Computed values

When Er (P63/mmc) is calculated with DFT-r2SCAN (remark: doubtful), the average volume per atom is 32.6 Å^3/atom. When Er (P63/mmc) is measured, the volume is 30.64 Å³/atom (diffraction).
We ran SevenNet-l3i5 (machine-learned potential) on Zn_Ge (6-fold site) in monoclinic Ca3 Ge4 Mg4 (No. 12) (sublattice concentration 1/12) and found that its substitution energy is 0.89 eV.
When Lu_Ba in orthorhombic Ba1 Ca2 Se4 Zn1 (No. 63) (x_Lu = 25%) is calculated with DFT-HSE06, the calculated widest band gap in the vicinity of the Fermi level is 2.193 eV and the calculated HOMO-LUMO gap is 0.000 eV.
When orthorhombic Ca1 O5 V2 (No. 59) is calculated with TASK (remark: not the ground state), the maximum spin magnetic moment on a single atom is 1.106 μB.
When V_Rh[0] in rhombohedral Ca2 P1 Rh3 (No. 166) (simulation box of 24 atoms) is calculated with DFT-r2SCAN, the DOS near E_F (about ±0.4 eV) is 0.445 states/eV per atom.
We ran DFT (LDA) on tetragonal Np1 Ru2 Si2 (No. 139) and found that its magnetization M is 0.67 μ_B/atom.
When the orthorhombic Si6 Ta1 Ti2 (0 0 1) surface (No. 21) (19.6 Å thick) is calculated with DFT-HSE06, the calculated E_gap is 0.00 eV.
When F substituting for O (site 1 of 4) in Mg3ZnO4 (P4/nmm) (3.12% F) is calculated with DFT-PBEsol, the calculated widest band gap in the vicinity of the Fermi level is 2.125 eV and the calculated HOMO-LUMO gap is 0.000 eV.